First-principles data

## Cr₂K₆O₇ (space group P2₁/c)
r²SCAN results
largest single-site spin moment (m_max): 1.790 μ_B

## BFN (space group Fm3̄m)
HSE06 results
computed bandgap: 2.60 eV

## MoRu₃ (space group Imm2), +1.5% uniaxial strain along [001]
LAK results
computed bandgap: 0.00 eV

## K₂MoO₆Zr (space group P4/mmm)
r²SCAN results
N(E) within ~0.2 eV of EF: 0.104 states/eV per atom

## Ba₂BiNbO₆ (space group P4/mmm)
PBE results
N(E) within ~0.2 eV of EF: 0.120 states/eV per atom

## Ag2CoAl (space group P4/mmm), at 6 GPa
PBEsol results
remark: doubtful
N(E) within ~0.2 eV of EF: 0.561 states/eV per atom

## NbO₆Pb₂Zr (space group P4mm)
PBEsol results
volume per atom: 13.9 Å3/atom

## yttrium antimonide (space group Fm3̄m), on the lattice of YAs
PET-OMat-S (machine-learned potential) results
incompressibility: 120 GPa
observed: unstrained YSb (NaCl type, Fm-3m): bulk modulus = 66 GPa

## N₅Sc₄Y (space group I4/m), +2% biaxial strain in the (110) plane
PET-MAD-S 1.6 (machine-learned potential) results
remark: without LO-TO splitting
highest-frequency Γ mode without LO–TO splitting: 563 cm⁻¹

## C₆Si₅V (space group P4̄m2)
PBEsol results
N(E) within ~0.4 eV of EF: 0.202 states/eV per atom

## β-yttrium pyrosilicate
r²SCAN results
volume per atom: 13.0 Å3/atom
observed: volume = 12.92 Å³/atom (280 K, diffraction)

## BaO₆PbZr₂ (space group Amm2)
MACE-MPA-0 (machine-learned potential) results
volume per atom: 15.3 Å3/atom